Task: estimate the r²SCAN result for Na3P (Fm-3m).
Answer: lowest optical phonon at the zone centre (negative if imaginary) 116.8 cm⁻¹

Task: estimate the GGA-PBEsol result for ZnSiO3 (Pnma).
Answer: density 5.623 g/cm³, mean distance to the nearest neighbour 1.840 Å, lattice constant a 4.927 Å, lattice constant b 7.021 Å, lattice constant c 4.830 Å and shortest distance from Zn to another atom 1.995 Å
In experiments on ZnSiO3 (amorphous), the density is 3.86 g/cm³ (glass).

Q: What does GGA-PBE give for CdMnS2 (R-3m)?
A: The largest spin moment on one atom is 4.286 μB.

Q: What does HSE06@PBE give for Sn2Si3 (C2/m)?
A: The theoretical band gap is 0.70 eV.

Q: What does r²SCAN give for Li4BiCr3O8 (R-3m)?
A: The largest spin moment on one atom is 2.900 μB.

Task: estimate the PET-OMAD-S+D3(BJ) (machine-learned potential) result for rhombohedral Sb2Se3.
Answer: bulk modulus 49 GPa
Measurements on Sb2Se3 (Pnma) find a bulk modulus of 30 GPa (powder, pressure-volume equation of state).

Task: estimate the GFN1-xTB (tight binding) result for WMo2S6 (Cm) (remark: doubtful: it relaxed to a cell whose proportions differ from the given one's by over 8%).
Answer: theoretical smallest direct gap 1.585 eV

Task: estimate the GGA-PBEsol result for ζ′-Ag2Ga (under 1.5 GPa).
Answer: theoretical band gap 0.00 eV